When Nb2SiC (P4/mmm) (-1% (001) biaxial strain) is calculated with PBEsol, the volume per atom is 13.6 Å³ per atom.

We ran PBE on ordered Hf0.5Ti0.5WO5 (Pmm2) (remark: doubtful: it includes the strain energy of another functional's geometry) and found that its ΔH_f is -2.58 eV per atom.

When a 2D sheet of VSSe (under an in-plane biaxial strain of +0.5%) is calculated with HSE06 (remark: doubtful), the electron affinity is 5.79 eV.

We ran PBEsol on NiCo4Fe5 (P4/mmm) and found that its ρ is 8.677 g/cm³, its mean nearest-neighbour distance is 2.421 Å, its length of lattice vector a is 2.809 Å, its cell length c is 13.91 Å and its Ni-site bond length averaged over the 12 nearest neighbours is 2.550 Å.

We ran PBE+D3(BJ) on bulk Janus 2H-MoSSe and found that its volume per atom is 18.4 Å³ per atom.

We ran PBEsol on Mn2Co3Ni3 (Pmm2) and found that its volume per atom is 10.4 Å³ per atom.

We ran LDA on ordered CdS0.25Se0.5Te0.25 (Cm) and found that its ΔH_f is -0.49 eV per atom.

We ran GW (G0W0 from PBE) on BiCuC2O6 (R-3) and found that its theoretical minimum direct energy gap is 1.985 eV.

When Sn2LaKO6 (P4/mmm) is calculated with BLYP+D3(BJ), the volume per atom is 14.0 Å³ per atom.

When TiSnBa2O6 (P4/mmm) (+0.5% (110) biaxial strain) is calculated with PBEsol, the volume per atom is 13.4 Å³ per atom.

We ran PBE+D3(BJ) on Zn2CaAs2 (P-3m1) and found that its theoretical band gap E_g is 0.51 eV.

When AlFeCo2 (Fm-3m) is calculated with PBE, the volume per atom is 11.6 Å³ per atom.

When ordered In0.25Sc0.75N (Pmm2) (ε_biax = +3% in the (001) plane, all other strains zero) is calculated with PBE, the reciprocal of the direction-averaged inverse hole effective mass is 0.388 m_e, the energy difference ΔE with respect to the unstrained lattice is 24.66 meV/atom and the direction-averaged in-plane stress σ_ip (positive for tension) is 8.849 GPa.

We ran PBE on a 2D sheet of NbSSe and found that its density of states within about 0.2 eV of the Fermi energy is 0.939 states/eV per atom and its mean 2D Young's modulus is 84.22 N/m.

We ran rev-vdW-DF2 on SnVTe4 (P2/m) (remark: doubtful: it includes the strain energy of another functional's geometry) and found that its ΔH_f is -0.19 eV per atom.

When SnHgSe2 (R-3m) is calculated with PBE, the ΔH_f is -0.25 eV per atom.

When Au3Co3Fe2 (Pmmm) is calculated with PBEsol (remark: doubtful: it includes the strain energy of another functional's geometry), the ΔH_f is 0.18 eV per atom.

Experimentally, BaS (Fm-3m) has a volume of 32.58 Å³/atom (diffraction). When rock-salt BaS (Fm-3m) is calculated with rSCAN, the volume per atom is 33.3 Å³ per atom.

We ran EAM (force field) on Al5WTi2 (Pmm2) and found that its volume per atom is 17.2 Å³ per atom.

We ran PBEsol on BiCoO3 (R3c) (+2% biaxial strain in the (0001) plane) and found that its length of lattice vector a is 5.514 Å, its cell length c is 12.60 Å, its ρ is 9.489 g/cm³, its mean nearest-neighbour distance is 2.031 Å, its minimum distance from Co to its nearest neighbors is 1.947 Å and its largest Co–ligand distance in the first coordination shell is 1.967 Å.

In the lab, unstrained Co6MgP4 (P-6m2) shows a volume of 11.62 Å³/atom (diffraction). When Co6MgP4 (P-6m2) (under uniaxial strain of +1% in the [0001] direction) is calculated with PET-OMAD-S (machine-learned potential), the volume per atom is 11.1 Å³ per atom.

We ran PBE on BiMnCs (P4/nmm) (lattice fixed to that of RbMnBi) and found that its net spin moment is 0.00 Bohr magnetons per atom.

We ran PET-OMAD-S (machine-learned potential) on GeSi7 (Pmm2) (+3% shear strain between [100] and [010]) and found that its energy difference ΔE with respect to the unstrained lattice is 2.063 meV/atom and its shear component of the stress tensor is 1.074 GPa.

When unstrained Cd (P63/mmc) is measured, the volume is 21.59 Å³/atom (diffraction). We ran AM05 on hcp Cd (P6_3/mmc) (-4.5% (0001) biaxial strain) and found that its volume per atom is 19.8 Å³ per atom.